First-principles data

Task: estimate the r²SCAN+rVV10 result for YScN2 (R-3m).
Answer: magnetic moment 0.00 μB per atom

Q: What does DFT (r2SCAN) give for Ni2Pd4GaSi5 (Pmn21)?
A: The theoretical band gap is 0.00 eV.

Q: What does DFT (r2SCAN) give for Zr2Re7N14 (C2221)?
A: The density is 10.53 g/cm³ and the energy above competing phases is -4 meV/atom.

Q: What does a search for surface states (r²SCAN+rVV10) give for AgAl5Te8 (P-42m)?
A: The theoretical reach of empty surface states into the gap is 0.02 eV, the theoretical reach of filled surface states into the gap is 0.05 eV and the theoretical part of the gap that surface states fill is 0.07 eV.

Task: estimate the DFT (r2SCAN) result for Gd2UO6 (P-3m1).
Answer: bulk modulus 174 GPa

Task: estimate the DFT (r2SCAN) result for FeTi6N4 (Cmcm).
Answer: volume 10.8 Å³ per atom

Q: What does hybrid DFT (HSE06) give for CsTiTaO5 (Pnma)?
A: The theoretical band gap is 4.76 eV.

Task: estimate the DFT (r2SCAN) result for CaSc8SiS10 (P-1).
Answer: volume 20.2 Å³ per atom

Q: What does DFT (r2SCAN) give for ScTi5N3 (Pmn21)?
A: The volume is 12.8 Å³ per atom.

Q: What does r²SCAN+rVV10 give for BiSbTeSe2 (R3m)?
A: The volume is 30.0 Å³ per atom.

Task: estimate the hybrid DFT (HSE06) result for K12Hg2BiTe5 (R-3m).
Answer: theoretical least direct gap 1.29 eV

Task: estimate the DFT (r2SCAN) result for europium borate (R-3c).
Answer: largest atomic moment 5.98 μB, magnetisation 1.11 T and lead of parallel spins over the best other order 3 meV per magnetic atom

In experiments on ThSe2 (Pnma), the volume is 25.41 Å³/atom (diffraction).
Task: estimate the r²SCAN+rVV10 result for ThSe2 (P-3m1).
Answer: volume 33.3 Å³ per atom

Q: What does DFT (r2SCAN) give for a Ti2Re(10-10) slab (P-3m1)?
A: The work function is 3.33 eV.

Task: estimate the r²SCAN+U result for Ni11Mn2O13 (P-1).
Answer: density 6.55 g/cm³ and energy above competing phases 7 meV/atom

Task: estimate the hybrid DFT (HSE06) result for AuInO2 (P63/mmc).
Answer: theoretical least direct gap 2.47 eV

Q: What does B3LYP give for Cd11Zn12BO23N (R3)?
A: The magnetic moment is 0.00 μB per atom.

Q: What does r²SCAN+rVV10 give for KV3O8 (Pc)?
A: The volume is 16.2 Å³ per atom.

Q: What does DFT (r2SCAN) give for KSc2Hf2N5 (R-3m)?
A: The density is 7.19 g/cm³, the energy above competing phases is -3 meV/atom and the cohesive energy is 6.40 eV/atom.

Q: What does DFT (r2SCAN) give for Fe7Pd3 (P-1)?
A: The magnetic moment is 2.11 μB per atom.

Task: estimate the DFT (r2SCAN) result for K7Na8MoC16 (Pm) (remark: the magnetic order is undecided).
Answer: lead of parallel spins over the best other order -3 meV per magnetic atom

Task: estimate the hybrid DFT (HSE06) result for Mg2In3S6 (P1).
Answer: theoretical band gap 3.10 eV

Q: What does DFT (r2SCAN) give for a BeSnAsP(010) slab (Cc)?
A: The surface energy is 0.89 J/m².

Task: estimate the hybrid DFT (HSE06) result for Ca8Ga12O25(O2) (Amm2).
Answer: volume 15.8 Å³ per atom

Q: What does DFT (r2SCAN) give for TaNbIr (Cmm2)?
A: The formation energy is -0.57 eV per atom.

Q: What does DFT (r2SCAN) give for Ni9IrGe2 (Cmmm)?
A: The magnetic moment is 0.39 μB per atom.

Q: What does DFT (r2SCAN) give for a cadmium uranate(100) slab (Cmmm)?
A: The surface energy is 0.41 J/m².

Task: estimate the DFT (r2SCAN) result for lithium indium oxide (Pmm2).
Answer: formation energy -1.92 eV per atom

Task: estimate the r²SCANh result for Y7Sc4AlN12 (Cm).
Answer: density 5.23 g/cm³ and energy above competing phases 140 meV/atom

Q: What does DFT (r2SCAN) give for a ScW2B4(112) slab (Immm)?
A: The work function is 4.35 eV.

Task: estimate the HSE06 with spin-orbit coupling where it matters, at 300 K result for Y2Ge3O9 (P63/m) (carriers: electrons).
Answer: density-of-states mass of the electrons in HSE06 0.45 mₑ

Q: What does r²SCAN+rVV10 give for the (0001) surface of CsTi3Sn2Sb3 (P6/mmm)?
A: The work function is 2.87 eV.